MnP-type iron monophosphide (No. 62) | PBEsol (remark: doubtful: the average over energy may be far from the value at the Fermi level itself, and can even change the other way) | density of states N(E) averaged over approximately EF ± 0.4 eV 0.460 states/eV per atom
Li2AgBi (No. 123), P4/mmm order with 33% unlike pairs | LDA (remark: doubtful) | density of states N(E) averaged over approximately EF ± 0.4 eV 0.239 states/eV per atom | total-energy difference E − E(ordered Fm-3m) 79.86 meV per atom
TaPt3Se8 (P2/m) | PBE+D3(BJ) | density of states N(E) averaged over approximately EF ± 0.4 eV 0.364 states/eV per atom
Ti8CN3 (No. 21), +3% biaxial strain in the (001) plane | PW91 | density of states N(E) averaged over approximately EF ± 0.4 eV 0.528 states/eV per atom
Co4B3 (No. 15), at 5 GPa | r2SCAN | density of states N(E) averaged over approximately EF ± 0.4 eV 0.760 states/eV per atom | spin polarization P close to the Fermi level -52.70 % | max. atomic spin moment ms 1.022 μ_B
Ag10Cu2Sn3Sb (Pm), -0.8% uniaxial strain along [010] | PBEsol | density of states N(E) averaged over approximately EF ± 0.4 eV 0.249 states/eV per atom | strain energy 0.288 meV per atom | applied uniaxial stress (σ > 0 for tension) -0.739 GPa
Fe2PtPd (No. 123), spins ferromagnetic | PBE | density of states N(E) averaged over approximately EF ± 0.4 eV 0.751 states/eV per atom | spin polarization P close to the Fermi level -52.08 % | max. atomic spin moment ms 2.939 μ_B
Ni2AuIn3 (No. 66), at 2.5 GPa | PBEsol | density of states N(E) averaged over approximately EF ± 0.4 eV 0.437 states/eV per atom
HfTiOs2As2 (Amm2) | RPBE (remark: doubtful: the average over energy may be far from the value at the Fermi level itself, and can even change the other way) | density of states N(E) averaged over approximately EF ± 0.4 eV 0.555 states/eV per atom
FeSb (Cmcm) | RPBE | density of states N(E) averaged over approximately EF ± 0.4 eV 0.822 states/eV per atom | max. atomic spin moment ms 1.790 μ_B
HfSi2C2Sn (No. 156) | r2SCAN | density of states N(E) averaged over approximately EF ± 0.4 eV 0.275 states/eV per atom
IrPtSi2 (Pmm2), on the lattice of IrNiSi2 | PBEsol | density of states N(E) averaged over approximately EF ± 0.4 eV 0.273 states/eV per atom
TiTaSi2 (No. 6) | PBEsol | density of states N(E) averaged over approximately EF ± 0.4 eV 0.535 states/eV per atom
NbMoAl10 (No. 148) | WC | density of states N(E) averaged over approximately EF ± 0.4 eV 0.226 states/eV per atom
La4Mn3FeSi4 (No. 25), +3% biaxial strain in the (001) plane | PBEsol | density of states N(E) averaged over approximately EF ± 0.4 eV 0.994 states/eV per atom | spin polarization P close to the Fermi level -35.94 % | max. atomic spin moment ms 1.673 μ_B | strain energy 9.494 meV per atom | mean in-plane stress σ∥ (positive = tensile) 2.721 GPa
Cu4O3 (No. 141), -1.5% biaxial strain in the (001) plane | WC | density of states N(E) averaged over approximately EF ± 0.4 eV 0.504 states/eV per atom | max. atomic spin moment ms 0.002 μ_B; vs observed: unstrained Cu4O3 (I41/amd): ordered moment = 0.46 μB (single crystal, for Cu, single-crystal neutron diffraction)
Hf2Ti3VN6 (No. 8) | PBE | density of states N(E) averaged over approximately EF ± 0.4 eV 0.403 states/eV per atom
Zr2Co21B6 (No. 225) | rVV10 | density of states N(E) averaged over approximately EF ± 0.4 eV 1.084 states/eV per atom | spin polarization P close to the Fermi level -43.37 % | max. atomic spin moment ms 1.603 μ_B
Hf2Zr4CO5 (P3m1) | PBEsol | density of states N(E) averaged over approximately EF ± 0.4 eV 0.406 states/eV per atom
TaW3Se5Te3 (Pm) | vdW-DF-cx (remark: doubtful: the average over energy may be far from the value at the Fermi level itself, and can even change the other way) | density of states N(E) averaged over approximately EF ± 0.4 eV 0.296 states/eV per atom
TaMo2N3 (No. 187) | LDA (VWN) | density of states N(E) averaged over approximately EF ± 0.4 eV 0.404 states/eV per atom
Fe9PtPd2 (No. 123), +1% biaxial strain in the (001) plane | rev-vdW-DF2 | density of states N(E) averaged over approximately EF ± 0.4 eV 1.184 states/eV per atom | spin polarization P close to the Fermi level -44.89 % | max. atomic spin moment ms 2.678 μ_B
Nb2Ti6Si7Ge (No. 47), at 4 GPa | PBEsol | density of states N(E) averaged over approximately EF ± 0.4 eV 0.580 states/eV per atom
Hf3Zr3SiC2N3 (No. 8) | LDA | density of states N(E) averaged over approximately EF ± 0.4 eV 0.281 states/eV per atom
Ru3IrO8 (C2/m), +1.5% biaxial strain in the (001) plane | PBEsol | density of states N(E) averaged over approximately EF ± 0.4 eV 0.538 states/eV per atom | strain energy 4.433 meV per atom | mean in-plane stress σ∥ (positive = tensile) 4.739 GPa
Nb2S3Te (No. 31) | r2SCAN+D3(BJ) | density of states N(E) averaged over approximately EF ± 0.4 eV 0.621 states/eV per atom
HfZr3N4 (No. 164), P-3m1 order with 25% unlike pairs | r2SCAN | density of states N(E) averaged over approximately EF ± 0.4 eV 0.251 states/eV per atom
NbW3S7Se (P3m1) | LDA | density of states N(E) averaged over approximately EF ± 0.4 eV 0.190 states/eV per atom
In3Na5O4 (No. 139) | PBE+D3(BJ) | density of states N(E) averaged over approximately EF ± 0.4 eV 0.360 states/eV per atom
Ta4WTiC6 (No. 12), +1.2% biaxial strain in the (100) plane | LDA | density of states N(E) averaged over approximately EF ± 0.4 eV 0.340 states/eV per atom
Mo3ReTe8 (Pmm2) | TPSS | density of states N(E) averaged over approximately EF ± 0.4 eV 0.235 states/eV per atom
W2TiReS8 (No. 156), +2% uniaxial strain along [11-20] | PBEsol (remark: doubtful) | density of states N(E) averaged over approximately EF ± 0.4 eV 0.294 states/eV per atom | spin polarization P close to the Fermi level 10.29 %